PbZnO2 (P21/m) by r²SCAN → formation energy -1.29 eV/atom
C5Hf6(110) slab (#12), slab thickness = 9.3 Å by PET-OMAD-S (machine-learned potential) → surface energy 2.60 J/m2
HNi2(11-20) slab (#166), slab thickness = 3.8 Å by PBE → computed band gap 0.00 eV
CuCrS2 (R3m), neutral Cu-on-Cr antisite, 28-atom cell by r²SCAN → net spin moment of the cell 16.03 μB, largest spin moment on one atom 3.021 μB
CGe2Si3 (#119), neutral antisite C on the Ge sublattice, 30-atom simulation cell, with respect to the elemental phases by r²SCAN (remark: doubtful: it includes the strain energy of another functional's geometry) → formation energy -0.26 eV
HfO8Ti2Zr (#3), neutral O vacancy defect (site 2 of 4), 24-atom simulation cell, with respect to the elemental phases by revTPSS (remark: doubtful: it includes the strain energy of another functional's geometry) → formation energy 5.72 eV
PdPtTe2(010) slab (#11), slab thickness = 8.0 Å by PBE (remark: doubtful: it includes the strain energy of another functional's geometry) → surface energy 0.59 J/m2
Au, (111) film, about 12 Å thick, with Pt for the outermost Au by AM05 → density of states within about 0.2 eV of the Fermi level 0.495 states/eV per atom
Cu3Ni (Pm-3m) by r2SCAN+rVV10 → density of states within about 0.2 eV of the Fermi level 0.489 states/eV per atom
GeN4Si2 (#122), Si-site Al, substitution level 1/8 by PBE+D3(BJ) (remark: doubtful: it includes the strain energy of another functional's geometry) → substitution energy 1.16 eV
L11 CuNi(10-10) slab, slab thickness = 4.3 Å by PBEsol → mean distance to the nearest neighbour 2.367 Å, distance between the film's outermost nuclei 3.305 Å, shortest distance between two atoms 2.339 Å
HfO4Sn, (010)-oriented slab, approximately 7 Å in thickness, {100}-oriented in the parent tetragonal frame, sulfur in place of the outermost oxygen by PBEsol → electron affinity 5.41 eV
breithauptite (NiSb) (P63/mmc), (10-10) surface, 13.7 Å film by LDA → surface energy 1.25 J/m2
Al3GaSe4, two-dimensional crystal by HSE06 (remark: doubtful) → electron affinity 3.47 eV
α-PbO (P4/nmm), sheet, 1 layer by r2SCAN+rVV10 → computed smallest direct gap 3.050 eV; vs observed: bulk PbO (P4/nmm): smallest direct gap = 2.84 eV (300 K, optical absorption)
Al3Ni2Pt(100) slab (#65), slab thickness = 4.1 Å by PBEsol → surface energy 1.69 J/m2